Simulation summary

crystal; symmetry; system; functional; remark; result; observed
rhombohedral barium titanium oxide; -; -; r2SCAN50; -; "calculated largest gap near EF 7.314 eV; calculated ε(lowest unoccupied) − ε(highest occupied) 7.314 eV"; BaTiO3 (tetragonal, P4mm): band gap 3.3 eV
monoclinic ZnCdMg2S4; Cm; (010) facet, 4.0 Å thin film; HSE06; -; calculated band gap Eg 4.19 eV; -
hexagonal Ga5Sr; P6/mmm; (11-20) facet, 6.8 Å thin film; HSE06; doubtful: it includes the strain energy of another functional's geometry; E_surf 0.57 J m-2; -
orthorhombic Ag3Co5; Cmmm; -; vdW-DF-C09; -; calculated band gap Eg 0.00 eV; -
tetragonal Rh4MnHf5; P4/mmm; (101) facet, 9.4 Å thin film; HSE06; doubtful; N(E) within ~0.2 eV of EF 0.570 states/eV per atom; -
monoclinic Al7Ti; P2/m; point defect Zr_{Ti}, 1 out of 4; r2SCAN+SOC; -; ΔE_sub 0.02 eV; -
orthorhombic titanium monosilicide; Cmmm; -; PBEsol+DMFT; -; "highest long-lived on-site d-electron moment in the paramagnetic (PM) phase 0.074 Bohr magnetons; largest equal-time local magnetic moment of any d shell 1.618 Bohr magnetons"; -
tetragonal VBaO2H; P4/mmm; -; HSE06; -; "N(E) within ~0.4 eV of EF 0.003 states/eV per atom; largest single-site spin moment (m_max) 1.583 Bohr magnetons"; -
rhombohedral Sn3Au2Pd; R-3c; -; r²SCAN; -; N(E) within ~0.4 eV of EF 0.349 states/eV per atom; -
Hf2ZrCN2; Immm; (010) surface, 11.4 Å film; HSE06; doubtful: it includes the strain energy of another functional's geometry; E_surf 1.71 J m-2; -
tetragonal ZnCa4O5; I4; -; PBEsol; -; wavenumber of the lowest-lying optical phonon at the Brillouin zone centre (negative if imaginary) 101.8 cm^-1; -
monoclinic Al5S6; C2/m; -; r²SCAN; -; V/N 17.3 Å³ per atom; -
tetragonal SnPtBaGe2; I4mm; neutral point defect Ge_{Pt}, simulation box of 25 atoms; LDA; -; N(E) within ~0.4 eV of EF 0.344 states/eV per atom; -
monoclinic ordered Ge0.75Si0.25; P21/m; neutral point defect Si_{Ge} (site 1 of 3), +2% biaxial epitaxial strain on (001), i.e. {10-10} of the hexagonal parent, 32-atom simulation cell, germanium-rich environment; r²SCAN; doubtful: it includes the strain energy of another functional's geometry; formation energy -0.09 eV; -
rhombohedral TiCr2NiO6; R3; point defect Nb_{Ti}, 1 out of 4; PBEsol; -; ΔE_sub 1.97 eV; -
BaMoO4; P21/m; (001) surface, 14.9 Å film; BLYP; -; calculated minimum direct band gap 4.085 eV; bulk BaMoO4 (I41/a): band gap 4.43 eV (Urbach fit of absorption edge)
TaNbMo6; P4/mmm; Cr substituting for Nb, 1 in 4; r2SCAN+rVV10; -; N(E) within ~0.4 eV of EF 0.480 states/eV per atom; -
rhombohedral PtSrO3; R-3; (11-20) facet, 11.1 Å thin film; SCAN+rVV10; -; ionisation energy 4.81 eV; -
InPt4; -; (100)-oriented film, approximately 9 Å thick, {310} in cubic notation, with palladium replacing the outermost platinum; HSE06; -; E_vac − EF 4.76 eV; -
monoclinic ZnBa2NAs; P21/m; point defect Cu_{Zn}, 1 out of 8; HSE06; -; "calculated largest gap near EF 1.021 eV; calculated ε(lowest unoccupied) − ε(highest occupied) 0.000 eV"; -
tetragonal NbTa2Si2; P4/mbm; (100) facet, 10.0 Å thin film; MS-B86bl; -; calculated band gap Eg 0.00 eV; -
ZnIn2SnN4; Pmm2; -; HSE06; -; calculated band gap Eg 0.29 eV; -
monoclinic In5P2As2Sb; Cm; (010) facet, 4.3 Å thin film; PBEsol; -; electron affinity (EA) 3.62 eV; -
hexagonal Ni5Si3; P63/mcm; point defect Fe_{Ni} (8-fold site), 1 out of 20; r²SCAN; -; N(E) within ~0.4 eV of EF 0.370 states/eV per atom; -